PBE0 gives SrMg2N2 in P-3m1 (biaxially strained by -2.4% in the (0001) plane) a computed smallest direct gap of 3.532 eV.
GFN1-xTB (tight binding) gives 19H-SiC in P3m1 (+2.25% biaxial strain in the (11-20) plane) a computed smallest direct gap of 2.965 eV. When unstrained SiC (3C, F-43m) is measured, the smallest direct gap is 6.0 eV (298 K).
SCAN predicts that Ga3AlP3Sb in P3m1 (remark: doubtful: the gap is so narrow that the bands may be crossed or inverted) has a computed smallest direct gap of 0.053 eV.
PBE gives magnesite (MgCO3) (biaxially strained by +1% in the (0001) plane) a computed smallest direct gap of 5.618 eV.
r2SCAN gives BaSrHfTiO6 in Pmmm (+1% biaxial strain in the (100) plane) a computed smallest direct gap of 2.893 eV.
rev-vdW-DF2 gives InGa3S4 in P3m1 (biaxially strained by +2% in the (0001) plane) a computed smallest direct gap of 0.753 eV.
GW (G0W0@PBE) gives NaNO2 in Imm2 (-3.6% biaxial strain in the (100) plane, other dimensions held) a computed smallest direct gap of 6.713 eV. In the lab, unstrained NaNO2 (Imm2) shows an optical gap of 3.14 eV (single crystal, 298 K, approximate, optical absorption edge).
GW (G0W0@PBE) gives ZnSiN2 in P3m1 a computed smallest direct gap of 1.801 eV.
r²SCAN+D4 gives AgAuI2 in P3m1 a computed smallest direct gap of 1.130 eV.
PBE gives Mg2Zn3S5 in R3m a computed smallest direct gap of 2.285 eV.
PBEsol predicts that cubic perovskite BaZrO3 (-0.8% [111] uniaxial strain) has a computed smallest direct gap of 3.289 eV. As measured, unstrained BaZrO3 (cubic perovskite, Pm-3m) has a smallest direct gap of 4.86 eV (UV-visible transmittance).
HSE03 gives Sr2HfSnO6 in I4/m a computed smallest direct gap of 5.328 eV.
HSE06@PBE predicts that PtZnO2 in P4/nmm (-1.5% biaxial strain in the (001) plane) has a computed smallest direct gap of 2.306 eV.
WC predicts that HfO2 in P42/nmc has a computed smallest direct gap of 4.758 eV. In experiments on HfO2 (monoclinic, P21/c), the smallest direct gap is 5.61 eV (powder, 300 K, diffuse reflectance).
PBEsol gives B3N2P in Imm2 (applied [001]–[100] shear of +3%) a computed smallest direct gap of 0.616 eV.
HSE06 gives KLaHf2Se6 in P4/mmm (remark: doubtful: the step to a band edge, which was taken from another method's bands, may not hold here) a computed smallest direct gap of 1.120 eV.
GW (G0W0@PBE) predicts that GeSiO4 in I-4m2 has a computed smallest direct gap of 6.598 eV.
HSE06 gives InGaPAs in R3m (biaxially strained by +1.2% in the (0001) plane) a computed smallest direct gap of 0.811 eV.
PBE gives SnGeO4 in Pmn21 (-2% biaxial strain in the (010) plane) a computed smallest direct gap of 1.009 eV.
HSE06+D3(BJ)-ATM predicts that TiSiO4 in I41md has a computed smallest direct gap of 3.388 eV.
HSE06 predicts that HfZrS2Se2 in Cm (+2.25% uniaxial strain along [001], other dimensions held) has a computed smallest direct gap of 1.227 eV.
HSE06@PBE predicts that NaBiO2 in C2/c has a computed smallest direct gap of 1.969 eV.
PBE0@PBE predicts that Ga2AlN3 in P3m1 has a computed smallest direct gap of 4.333 eV. Measurements on Ga2AlN3 (alloy, P63mc) find a band gap of 4.09 eV (film, photoluminescence peak).
revPBE+D3(BJ) gives K5NaSe3 in P-62m a computed smallest direct gap of 1.286 eV.
HSE06@PBE gives Al2TaNbO8 in Cm (-3% biaxial strain in the (001) plane, other dimensions held) a computed smallest direct gap of 5.273 eV.
HSEsol gives AlBN2 in P-6m2 a computed smallest direct gap of 3.641 eV.
HSE06@PBE predicts that SiO2 in P6222 (+3% [0001] uniaxial strain) has a computed smallest direct gap of 7.565 eV. In experiments on unstrained SiO2 (P42/mnm), the optical gap is 8.75 eV (single crystal, 290 K, optical absorption threshold).
GLLB-SC predicts that HfZrO4 in Pmmn (+0.8% biaxial strain in the (001) plane) has a computed smallest direct gap of 7.228 eV.
AM05 gives BaAg2ZrTe4 in Cmm2 (+1% [010] uniaxial strain) a computed smallest direct gap of 1.549 eV.
GW (G0W0@PBE) predicts that Ge2HfSiN4O2 in P1 (-1% [010] uniaxial strain) has a computed smallest direct gap of 4.707 eV.
TPSS gives Al5As2Sb3 in R3m (in the Ga5As2Sb3 lattice) a computed smallest direct gap of 0.701 eV.
HSE06 predicts that cubic Cs3Sb has a computed smallest direct gap of 1.615 eV. Measurements on Cs3Sb (alloy, Fd-3m) find a band gap of 1.6 eV (300 K).